Simulation summary

compound & space group & measured & functional & V/N [Å³ per atom] \\
\hline
tetragonal CaZn$_{3}$Al & No. 107 & - & r2SCAN & 19.1 \\
Ba4SbP2 & I-42d & - & r²SCAN+rVV10 & 35.5 \\
tetragonal Bi$_{2}$CuO$_{4}$ & No. 108 & Bi2CuO4 (P4/ncc): volume 15.03 Å³/atom (290 K, diffraction) & r²SCAN+U & 15.5 \\
tetragonal FeAgZn$_{6}$ & No. 123 & - & r2SCAN & 14.0 \\
monoclinic NiCoSb$_{2}$S$_{2}$ & No. 4 & - & r2SCAN & 17.1 \\
rhombohedral RbAuI$_{2}$ & No. 166 & - & r²SCAN+rVV10 & 58.3 \\
trigonal Au$_{2}$Zn$_{3}$ & No. 164 & - & r2SCAN & 17.2 \\
monoclinic C$_{8}$H$_{16}$N$_{2}$NiS$_{2}$ & No. 15 & volume 8.81 Å³/atom (296 K, diffraction) & r²SCAN+rVV10 & 8.5 \\
orthorhombic LuSeF & No. 62 & - & r2SCAN & 20.2 \\
trigonal ThSnCl$_{6}$ & No. 163 & - & r²SCAN+rVV10 & 30.4 \\
orthorhombic MgCu$_{3}$Au$_{4}$ & No. 51 & - & r2SCAN & 15.2 \\
tetragonal LaMoO$_{4}$ & No. 88 & - & r²SCAN+U & 14.2 \\
tetragonal Sr$_{2}$Ag$_{3}$Ga$_{5}$ & No. 115 & - & r2SCAN & 21.8 \\
orthorhombic InSn$_{4}$ & No. 65 & - & r2SCAN & 27.4 \\
Mg$_{2}$ScLa & Fm$\bar{3}$m & - & r2SCAN & 27.2 \\
tetragonal YPdGa$_{5}$ & No. 123 & - & r2SCAN & 18.4 \\
tetragonal Li$_{4}$Am(BO$_{3}$)$_{2}$ & No. 136 & - & r2SCAN & 10.6 \\
monoclinic Bi$_{2}$InCrO$_{6}$ & No. 14 & - & r²SCAN+U & 12.7 \\
rhombohedral CrTiN$_{2}$ & No. 166 & - & r2SCAN & 9.2 \\
monoclinic ordered Sr$_{0.5}$Ca$_{0.5}$Sb$_{2}$ & No. 6 & - & r²SCAN+rVV10 & 30.3 \\
triclinic CdAl$_{2}$Te$_{3}$Se & No. 1 & - & r²SCAN+rVV10 & 30.6 \\
monoclinic CsLaTiS$_{4}$ & No. 11 & - & r²SCAN+rVV10 & 29.4 \\
orthorhombic CaPt$_{5}$Sb$_{2}$ & No. 71 & - & r2SCAN & 19.6 \\
rhombohedral Cs$_{3}$MgMn$_{2}$Cl$_{9}$ & No. 160 & - & r²SCAN+U+rVV10 & 27.2 \\